Simulation summary

1. Hf4AlGe in I422: DFT-PBEsol density of states N(E) averaged over approximately E_F ± 0.4 eV 0.682 states/eV per atom
2. TiWRh2 in #123, (110) face, 3.9 Å thick: rev-vdW-DF2 (remark: doubtful: it includes the strain energy of another functional's geometry) surface energy per unit area 2.57 J/m2
3. In2Al2Se3Te3, neutral Te-on-In antisite (5-fold site) in a sheet, 20-atom cell: AM05 (remark: doubtful) net spin magnetic moment per cell 0.333 μ_B, maximum atom-resolved spin moment 0.095 μ_B
4. WMoIrCo5 in #38: DFT-r2SCAN mean atomic volume 12.1 A^3/atom
5. wurtzite GaN in P63mc, (10-10) surface, 11.2 Å film: PET-MAD-S 1.6 (machine-learned potential) surface energy per unit area 1.85 J/m2
6. HfMoCN in #156, (11-20) face, 8.9 Å thick: DFT (LDA) theoretical E_gap 0.00 eV
7. ordered In0.5Ga0.5S in #187, neutral point defect V_S (next to 3 In), simulation box of 32 atoms: PBE+D3(BJ) theoretical widest DOS gap near the Fermi level E_F 0.637 eV, theoretical energy of the lowest unoccupied state relative to the highest occupied state 0.637 eV
8. ZnAlGaP2I2, 2D sheet: HSEsol (remark: doubtful: the step to a band edge, which was taken from another method's bands, may not hold here) theoretical E_gap 2.66 eV
9. ordered GaTe0.5Se0.5 in #156, 2D sheet, 1-layer: PBE+D3(BJ) ΔH_f -0.35 eV atom⁻¹
10. ordered Zr0.2Ti0.8N in #12: r²SCAN+rVV10 density of states N(E) averaged over approximately E_F ± 0.4 eV 0.408 states/eV per atom
11. YSc2InN4 in #119, (100) face, 11.6 Å thick: DFT-r2SCAN theoretical E_g^dir 1.328 eV
12. TiO2(B) in C2/m, (001) surface, 6.3 Å film: DFT-PBEsol E_vac − E_VBM 6.93 eV; vs experimental value: TiO2 (P42/mnm): ionisation energy 7.57 eV (single crystal, (001) face, UPS work function plus XPS valence-band edge)
13. ordered Al1.5Ga0.5O3 in #8: PET-OMAD-S+D3(BJ) (machine-learned potential) ΔE_mix vs. C2/m Al2O3 and C2/m Ga2O3 -3.504 meV atom⁻¹
14. ScZn2 in #141: DFT-PBE ΔH_f -0.24 eV atom⁻¹
15. SiGeC2O8 in P1: MACE-MPA-0 (machine-learned potential) (remark: doubtful: the cell and its end members may not have kept one structure) ΔE_mix vs. P1 SiCO4 and P1 GeCO4 13.39 meV atom⁻¹
16. NbWSe4 in #187, neutral point defect V_Nb, 24 atoms per supercell, pure elements as reference: DFT-PBE (remark: doubtful: it includes the strain energy of another functional's geometry) defect formation energy 3.90 eV
17. RuCoSi2 in #4, (001) face, 4.6 Å thick: DFT (LDA) density of states N(E) averaged over approximately E_F ± 0.2 eV 0.735 states/eV per atom
18. ordered Ga0.75Al0.25As in #1, neutral point defect As_Ga (site 1 of 3), 32 atoms per supercell, pure elements as reference: PET-OMat-S (machine-learned potential) defect formation energy 1.87 eV
19. TiHfCN in #160, point defect Zr_Hf, site fraction 1/7: DFT-r2SCAN density of states N(E) averaged over approximately E_F ± 0.4 eV 0.284 states/eV per atom
20. Co2Pd2Ag5Sn3 in #156: DFT-PBEsol mean atomic volume 16.5 A^3/atom
21. Ag, (0001) film, about 7 Å thick: DFT-PBE lattice parameter along the a axis 2.913 Å, mean nearest-neighbour distance 2.913 Å, out-of-plane distance between the outermost atoms 4.790 Å
22. MgPbO2 in #99: MACE-MPA-0+D3(BJ) (machine-learned potential) ΔH_f -1.81 eV atom⁻¹
23. NbSnS2Se2 in #25: DFT-r2SCAN (remark: doubtful: it includes the strain energy of another functional's geometry) ΔH_f -0.51 eV atom⁻¹
24. PdNiGe2 in Pmn21, (100) surface, 8.8 Å film: DFT-PBEsol surface energy per unit area 1.51 J/m2
25. Al2Se3 in Cc: DFT-PBEsol lattice parameter along the a axis 11.67 Å, b-axis lattice constant 6.702 Å, c-axis length 7.326 Å, cell angle beta (conventional cell) 121.0 °
26. NaSi2N3 in #36: DFT-PBEsol ΔH_f -1.17 eV atom⁻¹
27. ordered In0.25Sc0.5Al0.25N in #115, neutral point defect V_Al, simulation box of 32 atoms: DFT-r2SCAN mean radial shift ⟨Δr⟩ of the defect's first neighbours (negative if inward) 0.471 Å, maximum change in position of a host atom 0.472 Å
28. AuCuSb in Pmm2, (010) surface, 14.7 Å film: DFT-PBEsol work function φ 4.66 eV
29. diamond (C): PBE0 theoretical E_gap 6.30 eV; vs experimental value: band gap 5.47 eV (diamond)
30. NbW3Se8 in #25, neutral point defect V_Se (site 4 of 4), 24 atoms per supercell, pure elements as reference: PET-MAD-S 1.6 (machine-learned potential) (remark: doubtful: it includes the strain energy of another functional's geometry) defect formation energy 2.92 eV
31. Zr3Ni3Sb4 in #220, neutral point defect V_Ni, 40 atoms per supercell, pure elements as reference: r²SCAN+rVV10 defect formation energy 1.23 eV
32. TaW in #65, (100) face, 9.6 Å thick: DFT-r2SCAN work function φ 3.96 eV